First-principles data

According to vdW-DF3-opt1, Sc2HfGa5 (I4mm) has a near-Fermi-level density of states (DOS, window half-width ≈ 0.2 eV) of 0.485 states/eV per atom. At the r2SCAN+SOC level, tetragonal Sc₂HfIn₃ (No. 123) shows a near-Fermi-level density of states (DOS, window half-width ≈ 0.2 eV) of 0.870 states/eV per atom. According to MACE-MPA-0 (machine-learned potential), Mg4ScAg (P4/mmm) (remark: without LO-TO splitting) has a highest-frequency Γ mode without LO–TO splitting of 221 1/cm. At the DD-PBE0 level, monoclinic KC₂O₂ (No. 12) (lattice fixed to that of RbC₂O₂) shows a theoretical band-gap energy of 6.28 eV. At the HSE06 level, IrCuIn2 (Pmmm) shows a near-Fermi-level density of states (DOS, window half-width ≈ 0.2 eV) of 0.290 states/eV per atom and a ⟨vF⟩ of 7.693 10⁵ m/s. According to N12, CaO (+1.6% biaxial strain parallel to (111)) (remark: without LO-TO splitting) has a highest-frequency Γ mode without LO–TO splitting of 249 1/cm. Experimentally, unstrained CaO (Fm-3m) has a highest zone-centre phonon of 311 cm⁻¹. At the MACE-MPA-0 (machine-learned potential) level, IrNiSi2 (Pmc21) (remark: without LO-TO splitting) shows a highest-frequency Γ mode without LO–TO splitting of 403 1/cm. According to sX-LDA, rhombohedral GeP (No. 166) has a theoretical band-gap energy of 0.00 eV. In the lab, GeP (C2/m) shows a band gap of 0.9 eV. According to HSE06, trigonal MgLaCuP₂ (No. 156) (-0.8% biaxial strain parallel to (11-20)) has a mean atomic volume of 20.5 Å^3/atom. At the PET-OMAD-S (machine-learned potential) level, cubic Cs₂NaIrCl₆ (No. 225) shows a mean atomic volume of 26.5 Å^3/atom. At the r2SCAN+D3(BJ) level, trigonal Sn₃S₂Se₄ (No. 164) (+3% biaxial strain parallel to (0001)) (remark: without LO-TO splitting) shows a highest-frequency Γ mode without LO–TO splitting of 306 1/cm. At the BEEF-vdW level, LiMgPdSn-type MnFeCoSi shows a mean atomic volume of 11.0 Å^3/atom. At the PBEsol level, tetragonal CaZnGeSe₄ (No. 82) shows a lowest zone-centre optic mode frequency (negative when imaginary) of 58.49 1/cm, an average electronic part of the relative permittivity of 6.648, a polarization-averaged long-wavelength refractive index of 2.578 and a birefringence Δn (ne − no) of -0.157. At the SevenNet-0 (machine-learned potential) level, RuRh4Al5 (P4/mmm) shows a Hill shear modulus of 57.37 GPa, a VRH-averaged elastic modulus E of 157.2 GPa, a second-order elastic constant C11 of 261.9 GPa, a second-order elastic constant C12 of 174.6 GPa, a second-order elastic constant C13 of 171.6 GPa and a second-order elastic constant C33 of 263.6 GPa. According to TASK, TiSi3C4 (Amm2) (+2.25% uniaxial strain along [010], other dimensions held) has a theoretical smallest direct gap of 2.142 eV. According to r2SCAN+rVV10, CaPtNiGa2 (I-4m2) has a ΔHf of -0.66 eV/atom. According to PBEsol, rhombohedral NiSnF₆ (No. 148) has a largest atomic spin magnetic moment of 1.689 Bohr magnetons. According to r2SCAN+rVV10, tetragonal Na₂S (No. 136) has a theoretical smallest direct gap of 2.248 eV. According to vdW-DF3-opt1, tetragonal FeSi₂ (No. 123) (uniaxially strained by +1% along [001]) has a mean atomic volume of 12.4 Å^3/atom. Experiment gives unstrained FeSi2 (P4/mmm) a volume of 12.47 Å³/atom (diffraction). At the PET-OMat-S (machine-learned potential) level, trigonal Cd₅ZnSe₆ (No. 156) shows a directionally averaged lattice thermal conductivity κL at 300 K of 4.817 W/(m·K), a phonon thermal conductivity κph in the plane normal to c at 300 K of 4.469 W/(m·K), a phonon thermal conductivity along the c-axis at 300 K of 5.514 W/(m·K) and an isotropic average of the lattice thermal conductivity tensor at 300 K in the absence of isotopic disorder of 4.903 W/(m·K). At the MACE-MPA-0 (machine-learned potential) level, wolframite-type NiMoO₄ (+2% biaxial strain parallel to (010)) (remark: not the ground state) shows a strain energy per atom of 6.966 meV/atom and a mean biaxial stress (tension positive) of 4.930 GPa. At the r2SCAN+D3(BJ) level, trigonal Ti₂Mo₂S₅Se₃ (No. 156) (shear strain of +2.25% between the [11-20] and [1-100] directions) shows a near-Fermi-level density of states (DOS, window half-width ≈ 0.4 eV) of 0.241 states/eV per atom, a strain energy per atom of 1.818 meV/atom and a shear component of the stress tensor of 1.349 GPa. According to PBEsol, tetragonal Al₄P₃As (No. 115) has a ΔHf of -0.54 eV/atom. According to r2SCAN, tetragonal NaZn₂AlTe₄ (No. 121) (remark: without LO-TO splitting) has a highest-frequency Γ mode without LO–TO splitting of 312 1/cm. At the r2SCAN+D3(BJ) level, rhombohedral In₂Sb₂S₃Se₃ (No. 160) shows a theoretical smallest direct gap of 1.218 eV. At the r2SCAN level, tetragonal Y₂TiMoO₈ (No. 82) shows a mean atomic volume of 12.1 Å^3/atom. At the r2SCAN level, Cd3Hg3Se2Te4 (Cm) (-1.2% uniaxial strain along [010]) shows a lowest zone-centre optic mode frequency (negative when imaginary) of 17.59 1/cm. At the optB88-vdW level, Zn5S2Te3 (Imm2) shows a conduction-band effective mass of 0.10 m_e. According to r2SCAN+D3(BJ), orthorhombic CuSiSO₂ (No. 26) (under 4 GPa) has a mean atomic volume of 12.9 Å^3/atom. According to r2SCAN, rhombohedral In₃Al₂AsSb₄ (No. 160) (under 0.5 GPa) has a volume change of -0.973 %. According to r2SCAN, MgCdSSe (R3m) (-2.25% biaxial strain in the (0001) plane) has a strain perpendicular to the (0001) plane of 1.851 %. According to r2SCAN+rVV10, monoclinic BaPbHf₂O₆ (No. 8) (remark: doubtful) has a mh* (harmonic average over directions) of 3.748 m_e.